DFT results

Task: estimate the HSEsol result for W$_{4}$CuAgGa$_{2}$ in Pm, #6 ((001) plane strained biaxially by +3%).
Answer: V/N 16 Å³/atom

Q: What does r²SCAN give for BaP3 in P21/c?
A: The median optical excitation energy is 4.299 eV.

Q: What does r²SCAN give for Mg$_{3}$HgZn$_{4}$Se$_{8}$ in P3m1, #156?
A: The hole effective mass (harmonic mean over directions) is 0.411 mₑ.

Q: What does PBEsol give for InNbO4 in P2/c (+1.5% uniaxial strain along [010], other dimensions held)?
A: The strong-absorption edge at α = 10 × 10⁴ cm⁻¹ is 3.663 eV, the R at 589 nm is 18.48 %, the optical constant n at 589 nm is 2.508, the absorption index k at 589 nm is 0.000, the optical constant n at 193 nm is 1.780 and the absorption index k at 193 nm is 1.265.

Q: What does r²SCAN give for Rb$_{2}$PbHfSe$_{4}$ in P2/m, #10 (at the lattice parameters of K$_{2}$PbHfSe$_{4}$)?
A: The B$_{0}$ is 49 GPa.

Experiment gives CrTe2 (P-3m1) a saturation moment per atom of 0.5667 μB.
Task: estimate the r²SCAN+SOC result for 1T-CrTe$_{2}$.
Answer: total magnetic moment per atom 0.9 Bohr magnetons per atom

Q: What does vdW-DF2 give for TiTcPtAl in F-43m (remark: doubtful: the gap is so narrow that the bands may be crossed or inverted)?
A: The calculated band-gap energy is 0.0 eV.

Q: What does HSE06 give for K2NiH4 in I4/mmm (+0.75% shear strain between [001] and [100])?
A: The calculated band-gap energy is 3.1 eV.

Q: What does LDA give for Re$_{3}$FeCo$_{4}$ in I4/mmm, #139 (remark: doubtful)?
A: The total magnetic moment per atom is 0.3 Bohr magnetons per atom.

Task: estimate the PBEsol result for Lu$_{2}$Ni$_{8}$ZnAu in P$\bar{4}$m2, #115.
Answer: electronic DOS in a window of about ±0.4 eV centered on the Fermi energy 0.942 states/eV per atom

Task: estimate the r²SCAN result for Cs2NiF5 in P4/mmm.
Answer: mass density 4.177 g/cm^3, mean nearest-neighbour distance 2.159 angstrom, unit cell dimension a 6.381 angstrom, unit-cell edge length c 4.096 angstrom and average distance from the Ni site to its 6 nearest neighbors 1.892 angstrom

Q: What does r²SCAN give for K$_{2}$OsBr$_{6}$ in Fm$\bar{3}$m, #225 (+2% strain along the [111] axis, no transverse cell relaxation)?
A: The mean nearest-neighbour distance is 2.752 angstrom, the min. Os–1NN distance is 2.493 angstrom and the largest Os–ligand distance in the first coordination shell is 2.493 angstrom.

Q: What does WC give for SrHgS$_{2}$O$_{8}$ in R$\bar{3}$, #148 (remark: doubtful)?
A: The hole effective mass (harmonic mean over directions) is 2.495 mₑ.

Task: estimate the PBEsol result for Ba2SrScO6 in Fm-3m (at 2 GPa).
Answer: V/N 16 Å³/atom

Task: estimate the r²SCAN result for Mg$_{6}$BiSbN in F$\bar{4}$3m, #216 ((001) plane strained biaxially by +3%).
Answer: mass density 4.495 g/cm^3, mean nearest-neighbour distance 2.387 angstrom, min. Sb–1NN distance 3.144 angstrom, largest Sb–ligand distance in the first coordination shell 3.254 angstrom and relative change in the (001) interplanar spacing -4.253 %

Task: estimate the PBEsol result for RbZnBi in P4/nmm.
Answer: B$_{0}$ 19 GPa

Task: estimate the PBEsol result for Ag$_{12}$CuAu in Cmmm, #65 (+1% strain along the [100] axis, no transverse cell relaxation).
Answer: electronic DOS in a window of about ±0.4 eV centered on the Fermi energy 0.265 states/eV per atom

Q: What does r²SCAN give for Nb$_{5}$WV$_{4}$ in P4/mmm, #123?
A: The V/N is 16 Å³/atom.

Q: What does vdW-DF2 give for V3Ti2Se7Te3 in P3m1 (on the lattice of Hf3Ti2Se7Te3)?
A: The electronic DOS in a window of about ±0.4 eV centered on the Fermi energy is 0.760 states/eV per atom, the spin polarization near the Fermi level is 57.63 % and the maximum atom-resolved spin moment is 1.405 μB.

Task: estimate the DD-r²SCANH result for Cs$_{2}$AuAs in Cmcm, #63 (at the lattice parameters of Cs$_{2}$AuSb).
Answer: calculated min. direct gap 1.512 eV

Task: estimate the LDA result for UCuSb in P63/mmc (remark: doubtful: this method may have relaxed the cell to another structure than the given one).
Answer: electronic DOS in a window of about ±0.2 eV centered on the Fermi energy 1.524 states/eV per atom

Q: What does r²SCAN give for CdGa$_{2}$GeAs$_{4}$ in I$\bar{4}$2m, #121?
A: The m$_{e}$* is 0.03 mₑ.

Q: What does PBEsol0 give for MgMoN2 in P63/mmc (-0.5% uniaxial strain along [11-20])?
A: The calculated band-gap energy is 2.1 eV.

Task: estimate the r²SCAN+rVV10 result for TiNiGe4 in F222.
Answer: V/N 15 Å³/atom